Compound & Space group & experimental value & Theory & Volume [A^3/atom] \\
\hline
Sr7ZnAl16Si16O64 & P1 & - & DFT-LDA & 13.2 \\
LaTiN$_{2}$ & Pmmn & - & DFT (r2SCAN) & 14.0 \\
Zr$_{3}$TiSn$_{4}$O$_{12}$ & Pm & - & DFT (r2SCAN) & 14.2 \\
zircon-type ZrSiO$_{4}$ & - & volume = 10.99 Å³/atom (diffraction) & hybrid DFT (HSE06) & 10.9 \\
Ag$_{8}$Pd(BC$_{4}$N$_{4}$)$_{7}$(CN)$_{4}$ & P1 & - & DFT (r2SCAN) & 17.8 \\
Ag$_{3}$Au$_{7}$ & C2/m & - & DFT (r2SCAN) & 17.4 \\
Na$_{2}$ZrSe$_{3}$ & C2/m & volume = 23.81 Å³/atom (diffraction) & r2SCAN+rVV10 & 23.5 \\
KV$_{5}$Se$_{8}$ & Cm & - & r2SCAN+rVV10 & 20.8 \\
MnV$_{2}$O$_{5}$ & Cmcm & - & r2SCAN+U & 13.2 \\
TiFe$_{6}$Ge$_{6}$ & P6/mmm & volume = 13.37 Å³/atom (diffraction) & DFT (r2SCAN) & 13.6 \\
HgZn$_{2}$Te$_{3}$ & Cc & - & r2SCAN+rVV10 & 30.2 \\
BiGa8Ge3Br32 & C2/m & - & rev-vdW-DF2 & 33.1 \\
Lu$_{15}$BiZr$_{16}$O$_{56}$ & C2 & - & DFT (r2SCAN) & 15.8 \\
AgHgS & C2/m & - & r2SCAN+rVV10 & 23.0 \\
Li$_{3}$SbS$_{4}$ & Pmn2$_{1}$ & - & r2SCAN+rVV10 & 21.6 \\
B2 ScSb & - & ScSb (Fm-3m): volume = 25.14 Å³/atom (diffraction) & r2SCAN+rVV10 & 23.4 \\
Pd7Ga3 & C2/m & - & DFT (r2SCAN) & 14.7 \\
GeSb$_{2}$Se$_{4}$ & R-3m & - & r2SCAN+rVV10 & 25.7 \\
MgAl6O10 & Cm & - & hybrid DFT (HSE06) & 9.3 \\
BaRhBi$_{2}$ & Cmcm & - & r2SCAN+rVV10 & 29.6 \\
CaMg$_{2}$Bi$_{2}$ & P-3m1 & volume = 29.76 Å³/atom (diffraction) & DFT (r2SCAN) & 30.1 \\
Lu$_{3}$SeS$_{2}$ & P-3m1 & - & DFT (r2SCAN) & 20.2 \\
I$_{3}$Br & P-1 & - & r2SCAN+rVV10 & 42.1 \\
YRhO$_{3}$ & Pnma & - & r2SCAN+rVV10 & 11.3 \\
Zr6CoIn2 & P-62m & - & DFT (r2SCAN) & 21.6 \\
YCuTe$_{2}$ & P2/m & - & DFT (r2SCAN) & 28.1 \\
Ru$_{3}$Rh$_{2}$ & P2$_{1}$/m & - & DFT (r2SCAN) & 13.6 \\
CaNi$_{8}$Co$_{3}$(PO$_{4}$)$_{8}$ & P1 & - & r2SCAN+U & 11.1 \\
BiMgSe$_{2}$I & C2/m & - & DFT (r2SCAN) & 28.7 \\
TbMn$_{4}$Al$_{8}$ & I4/mmm & - & DFT (r2SCAN) & 15.5 \\
Y$_{12}$Pd$_{5}$In & Immm & - & DFT (r2SCAN) & 26.5 \\
Zr3TiN & C2/m & - & DFT (PBEsol) & 17.7 \\